r2SCAN meta-GGA predicts that La₂Pt₂Al in Immm has an average volume per atom of 23.1 Å^3/atom. As measured, CuAlTe2 (I-42d) has a band gap of 2.06 eV (approximate). r2SCAN+D3(BJ)-ATM predicts that chalcopyrite copper aluminum telluride has a computed minimum direct band gap of 1.731 eV. DFT (PBEsol) gives Ti₃Ir₂NiZnAl₂ in Amm2 a DOS within ~0.2 eV of EF of 0.599 states/eV per atom, a shear modulus (VRH average) of 79.61 GPa, a Young's modulus E in the Hill approximation of 208.4 GPa, a Poisson's ratio (Voigt–Reuss–Hill average) of 0.309, an aggregate compressional wave velocity VP of 5.629 km s⁻¹ and a polycrystalline transverse sound velocity of 2.962 km s⁻¹. r2SCAN meta-GGA predicts that K₂CaH₃F in Immm (-1% (001) biaxial strain) has an energy difference ΔE with respect to the unstrained lattice of 0.891 meV/atom and an average in-plane stress (tensile positive) of -0.756 GPa. HSE06 hybrid DFT predicts that Pt₃Al in Fm3̄m has a computed band gap of 0.00 eV. Experiment gives Zr3N4 (cubic Th3P4 type, I-43d) a band gap of 1.6 eV (direct; spectroscopy combined with theory, soft X-ray spectroscopy). HISS predicts that zirconium(IV) nitride in R3̄m has a computed minimum direct band gap of 2.598 eV. SCAN+rVV10 predicts that ordered Cs₁.₂₅Rb₀.₇₅Te in Pm has a heat of formation of -1.18 eV atom⁻¹. HSE06 hybrid DFT predicts that Al₃B₂As₅ in R3m (under biaxial strain of +2.4% in the (101̄0) plane, other dimensions fixed) (remark: without LO-TO splitting) has a maximum zone-center phonon frequency (no LO-TO splitting) of 646 cm-1. MS1 gives TaZrCN in P6₃mc (in the TaNbCN lattice) a DOS within ~0.2 eV of EF of 0.234 states/eV per atom. r2SCAN+D3(BJ) predicts that ordered AuBr₀.₅I₀.₅ in P4̄2₁m (under uniaxial strain of +0.5% in the [110] direction) has a cell length a of 4.252 Å, a unit-cell parameter c of 13.23 Å, a ρ_calc of 8.343 g/cc, an average nearest-neighbor distance of 2.518 Å, a d_min(I–first shell) of 2.611 Å and a maximum first-shell bond length around iodine of 2.611 Å. vdW-DF3-opt1 gives Ag₃Cu in Pm3̄m a DOS within ~0.2 eV of EF of 0.264 states/eV per atom. DFT (PBEsol) predicts that Zn2Hg4Se5Te in P3m1 has a C44 of 14.44 GPa, a Poisson's ratio (Voigt–Reuss–Hill average) of 0.359, an aggregate compressional wave velocity VP of 3.146 km s⁻¹, a polycrystalline transverse sound velocity of 1.474 km s⁻¹ and a Debye temperature from elastic constants of 163.6 K. HSE06 hybrid DFT gives Hg4Zn3Se2Te5 in R3m (+2.4% biaxial strain in the (11-20) plane) an average volume per atom of 31.8 Å^3/atom. DFT-LDA gives TaSnS₃Te in P3m1 a DOS within ~0.2 eV of EF of 0.554 states/eV per atom. DD-RSH-CAM predicts that AsOBr in P4/nmm has a computed minimum direct band gap of 2.762 eV. DFT-LDA predicts that Rb₂NaAgTiS₄ in C222 has a hole effective mass mh* harmonically averaged over directions of 0.977 m0. DFT (PBEsol) predicts that K₂TeCl₄ in I4/mmm has a softest optical mode frequency at q = 0 (negative if unstable) of 48.21 cm-1. DFT (PBEsol) gives ordered Mg₀.₂Cd₀.₈O in I4/m a C33 of 220.4 GPa, a C44 of 57.20 GPa, a Poisson's ratio (Voigt–Reuss–Hill average) of 0.332, an aggregate compressional wave velocity VP of 5.410 km s⁻¹, a polycrystalline transverse sound velocity of 2.713 km s⁻¹ and a Debye temperature from elastic constants of 392.8 K. B3LYP gives MgSn2O5 in Cmcm a computed minimum direct band gap of 4.058 eV. DFT (PBEsol) predicts that CaMg₃C₈ in Immm (remark: doubtful: the cell and its end members may not have kept one structure) has an excess enthalpy over a mechanical mixture of P42/mnm MgC₂ and P42/mnm CaC₂ of 29.47 meV/atom. RPA@r2SCAN predicts that Al3BN2P2 in P-4m2 has a heat of formation of -0.90 eV atom⁻¹. MACE-MPA-0 (machine-learned potential) gives ZrTi₂GeO₈ in I4̄ (remark: without LO-TO splitting) a maximum zone-center phonon frequency (no LO-TO splitting) of 714 cm-1. rSCAN predicts that dihafnium sulfide in P6₃/mmc (-1.5% (0001) biaxial strain) has an energy difference ΔE with respect to the unstrained lattice of 7.660 meV/atom and an average in-plane stress (tensile positive) of -3.792 GPa. DFT-LDA predicts that Y4CSeS2 in P2/m has a computed band gap of 0.00 eV. r2SCAN+rVV10 predicts that yttrium sesquiselenide in P2₁/m has a heat of formation of -2.16 eV atom⁻¹. MACE-MPA-0 (machine-learned potential) predicts that ZrCo3B in Pm-3m has an average volume per atom of 11.7 Å^3/atom. AM05 predicts that Mn₃Pt in Pm3̄m (+1% (110) biaxial strain) has a net magnetization of 0.41 μB per atom. r2SCAN meta-GGA predicts that NbAu₃ in P4/nmm has an average volume per atom of 17.8 Å^3/atom. SevenNet-0 (machine-learned potential) gives Al₂Se₅ in I4/m a shear modulus (VRH average) of 13.53 GPa, a Young's modulus E in the Hill approximation of 31.82 GPa, a C11 of 23.90 GPa, a C12 of 1.26 GPa, a C13 of 11.75 GPa and a C33 of 84.44 GPa. PET-OMat-S (machine-learned potential) predicts that VWB2 in Amm2 (at 10 GPa) has an average volume per atom of 9.5 Å^3/atom. Measurements on unstrained NbS (P-6m2) find a volume of 15.55 Å³/atom (diffraction). MS-B86bl gives niobium monosulfide in P6̄m2 (-2% (101̄0) biaxial strain) an average volume per atom of 15.1 Å^3/atom. rVV10 predicts that HfZrPtSe₃STe₂ in Cm has a heat of formation of -0.83 eV atom⁻¹.